First-principles data

crystal; symmetry; system; lab value; theory; remark; result
tetragonal Ni5Cu; P4/mmm; (110)-oriented surface, t_film = 3.5 Å; -; PBEsol; doubtful; degree of spin polarisation around EF -79.98 %
tetragonal Zr5VRu4; P4/mmm; (101)-oriented surface, t_film = 12.7 Å; -; HSE06; doubtful; degree of spin polarisation around EF -10.43 %
rhombohedral MgVF6; R-3; neutral Vac_Mg, 32 atoms/cell; -; r²SCAN; -; "degree of spin polarisation around EF 99.97 %; M_tot per cell 2 Bohr magnetons; largest atomic spin magnetic moment 0.785 Bohr magnetons"
rhombohedral cobalt; R-3m; (0001)-oriented surface, t_film = 6.7 Å; -; PBEsol; doubtful; degree of spin polarisation around EF -80.12 %
Pd3Ni; -; (0001) film, ~9 Å thick, outermost Pd replaced by Pt; -; PBEsol; -; "degree of spin polarisation around EF -57.91 %; largest atomic spin magnetic moment 0.904 Bohr magnetons"
tetragonal Co2AlGe; P4/mmm; In_Ge, on 1 of 8 sublattice sites; -; PBEsol; -; "degree of spin polarisation around EF 8.80 %; M_tot per cell 8.498 Bohr magnetons; largest atomic spin magnetic moment 0.611 Bohr magnetons"
tetragonal HoRh2B2C; I4/mmm; (100)-oriented surface, t_film = 3.7 Å; -; PBEsol; not the ground state; "degree of spin polarisation around EF -57.51 %; largest atomic spin magnetic moment 3.596 Bohr magnetons"
Ce2NiGa10; I4/mmm; -; -; r²SCAN; doubtful; degree of spin polarisation around EF 59.85 %
HfTiV2O8; Imm2; neutral O vacancy (site 2 of 4), 36-atom cell; -; r²SCAN; -; "degree of spin polarisation around EF 99.77 %; M_tot per cell 8 Bohr magnetons; largest atomic spin magnetic moment 1.272 Bohr magnetons"
rhombohedral ZrTaCo3Ni; R3m; -; -; r²SCAN; -; "degree of spin polarisation around EF -4.76 %; largest atomic spin magnetic moment 1.457 Bohr magnetons"
Ti6Al2O; -; (0001) film, about 9 Å thick (on the ordered crystal's own axes), with Zr for the outermost Ti; -; PBEsol; -; degree of spin polarisation around EF 12.85 %
MnPd2In; Fm-3m; (110) surface, 8.9 Å film; -; r²SCAN; doubtful; degree of spin polarisation around EF -15.06 %
MgCo2O3; Immm; -; -; LDA; "not the ground state; doubtful"; degree of spin polarisation around EF -74.51 %
VMo2S4; P-1; Cr substituting for V, 1 in 4; -; r²SCAN; -; "degree of spin polarisation around EF -1.22 %; M_tot per cell 1.117 Bohr magnetons; largest atomic spin magnetic moment 3.027 Bohr magnetons"
tetragonal Rh2Pd; I4/mmm; Ni_Rh, on 1 of 18 sublattice sites; -; HSE06; -; "degree of spin polarisation around EF -50.78 %; M_tot per cell 28.36 Bohr magnetons; largest atomic spin magnetic moment 1.471 Bohr magnetons"
tetragonal UPtGa5; P4/mmm; -; ordered moment = 0.24 μB (for U, neutron diffraction); MS-B86bl; "not the ground state; doubtful"; "degree of spin polarisation around EF 42.39 %; largest atomic spin magnetic moment 0.894 Bohr magnetons"